Computed values

Task: estimate the DFT (r2SCAN) result for NbPtZn [P-6m2].
Answer: ρ(300 K) 18.9 uOhm cm

When unstrained GeBi4Te7 (P-3m1) is measured, the band gap is 0.22 eV (0 K).
Task: estimate the B3PW91 result for GeBi4Te7 [P-3m1] (+1.5% shear deformation between [1-100] and [0001]).
Answer: calculated direct gap E_g,dir 1.351 eV

Task: estimate the BEEF-vdW result for Sc2RuPd [P4/mmm].
Answer: calculated E_gap 0.00 eV

Experiment gives unstrained Ba2ZnWO6 (Fm-3m) a volume of 13.37 Å³/atom (diffraction).
Q: What does r2SCAN+SOC give for double perovskite Ba2ZnWO6 (+3.6% biaxial strain parallel to (110))?
A: The mean atomic volume is 14.1 Å³/atom.

Q: What does PBEsol+D3(BJ) give for La2SrSnO6 [R-3]?
A: The formation enthalpy is -2.96 eV atom⁻¹.

Q: What does PET-OMat-S (machine-learned potential) give for Mg2SeTe [R-3m] (+1% uniaxial strain along [1-100])?
A: The lowest zone-center optical phonon frequency (negative if imaginary) is 67.06 cm-1, the average lattice thermal conductivity at 300 K is 2.002 W m⁻¹ K⁻¹, the in-plane (⊥ c) lattice thermal conductivity at 300 K is 1.901 W m⁻¹ K⁻¹, the lattice thermal conductivity κ_L along c at 300 K is 2.205 W m⁻¹ K⁻¹ and the Tr(κ_L)/3 at 300 K with zero isotopic mass variance is 2.021 W m⁻¹ K⁻¹.

Q: What does hybrid DFT (HSE06) give for In2Al3As5 [I-4m2] (at 3 GPa)?
A: The calculated E_gap is 1.94 eV.

Q: What does DFT-PBEsol give for Y2CuAg [Amm2]?
A: The shear sound speed (polycrystalline) is 1.499 km s⁻¹ and the θ_D from the mean sound velocity is 179.5 K.

When AuMg (Pm-3m) is measured, the volume is 17.48 Å³/atom (diffraction).
Task: estimate the DFT-PBEsol result for B2 AuMg [Pm-3m].
Answer: mean atomic volume 17.3 Å³/atom

In the lab, Sc2S3 (Fddd) shows a band gap of 2.8 eV.
Task: estimate the rVV10 result for Sc2S3 [P-3m1].
Answer: calculated E_gap 1.55 eV

Q: What does Stillinger-Weber (force field) give for Cd4HgSe2Te3 [Imm2] (remark: without LO-TO splitting)?
A: The highest optical phonon frequency at Γ is 248 cm-1.

Task: estimate the hybrid DFT (HSE06) result for Mg3Cu3S4Te2 [P3m1].
Answer: mean atomic volume 22.7 Å³/atom

Q: What does DFT (LDA) give for Y4SeS5 [Cm]?
A: The direction-averaged hole mass m_h (harmonic mean) is 0.598 m₀.

Task: estimate the DFT (LDA) result for Ba5SSe4 [Immm] (ε_[010] = +1.6%, uniaxial).
Answer: mean atomic volume 33.8 Å³/atom

Task: estimate the DFT (r2SCAN) result for SbGaO2S [P4mm].
Answer: effective mass of electrons 0.33 m₀

Task: estimate the PET-OMat-S (machine-learned potential) result for TaRh2B4 [Immm].
Answer: G_Hill 137.2 GPa, VRH-averaged elastic modulus E 355.6 GPa, Poisson's ratio from the Hill-averaged bulk and shear moduli 0.296, polycrystalline longitudinal elastic wave velocity v_l 6.672 km s⁻¹, shear sound speed (polycrystalline) 3.593 km s⁻¹ and θ_D from the mean sound velocity 561.9 K

Q: What does MS0 give for InScCu2O2Te2 [P4mm]?
A: The mean atomic volume is 17.7 Å³/atom.

Task: estimate the PBEsol+D3(BJ) result for InAlPSb [R3m] (-2.4% biaxial strain parallel to (0001)).
Answer: DOS within ~0.2 eV of E_F 0.124 states/eV per atom

Q: What does hybrid DFT (HSE06) give for HfMnCoGe [F-43m]?
A: The formation enthalpy is 0.07 eV atom⁻¹.

Task: estimate the hybrid DFT (HSE06) result for Y2PtO2 [I4/mmm].
Answer: calculated E_gap 0.00 eV

Q: What does rev-vdW-DF2 give for Y2TiInN [P4/mmm]?
A: The mean atomic volume is 19.6 Å³/atom.

Q: What does DFT (r2SCAN) give for Sc2TiTe4 [Cmmm] (in the unit cell of Sc2HfTe4)?
A: The net magnetization is 0.21 Bohr magnetons per atom.

Q: What does mBJ give for MgLa2HfO6 [R-3]?
A: The calculated E_gap is 4.43 eV.

Task: estimate the DFT (r2SCAN) result for AgGaPH [P3m1].
Answer: calculated direct gap E_g,dir 1.858 eV

Task: estimate the hybrid DFT (HSE06) result for Mg2Zn3S4Te [R3m].
Answer: calculated E_gap 1.14 eV

Q: What does DFT-PBEsol give for CuPd5As [P4/mmm]?
A: The DOS within ~0.2 eV of E_F is 0.563 states/eV per atom, the G_Hill is 58.91 GPa, the VRH-averaged elastic modulus E is 159.3 GPa, the C11 is 240.4 GPa, the C12 is 140.8 GPa and the C13 is 156.3 GPa.

Task: estimate the MACE-MPA-0 (machine-learned potential) result for CdHg4Se5 [I-4] (remark: without LO-TO splitting).
Answer: highest optical phonon frequency at Γ 158 cm-1

Task: estimate the hybrid DFT (HSE06) result for Zr2MoPt [Fm-3m].
Answer: mean atomic volume 18.1 Å³/atom

Task: estimate the TPSS result for GaAl3P3As [Pm] (remark: doubtful: it includes the strain energy of another functional's geometry).
Answer: formation enthalpy -0.55 eV atom⁻¹

Q: What does vdW-DF-cx give for Ba2Sr2SbBr5 [Immm]?
A: The effective mass of electrons is 0.40 m₀.

Task: estimate the DFT-PBEsol result for Y2Si3 [Fdd2].
Answer: lowest zone-center optical phonon frequency (negative if imaginary) 96.44 cm-1, electron-phonon coupling constant λ 0.323 and mean free path l_e of conduction electrons at 300 K 6.182 nm

Q: What does PET-OMAD-S (machine-learned potential) give for Y2Pt3PdGa2 [P3m1]?
A: The C44 is 42.95 GPa, the Poisson's ratio from the Hill-averaged bulk and shear moduli is 0.345, the polycrystalline longitudinal elastic wave velocity v_l is 4.027 km s⁻¹, the shear sound speed (polycrystalline) is 1.960 km s⁻¹ and the θ_D from the mean sound velocity is 249.0 K.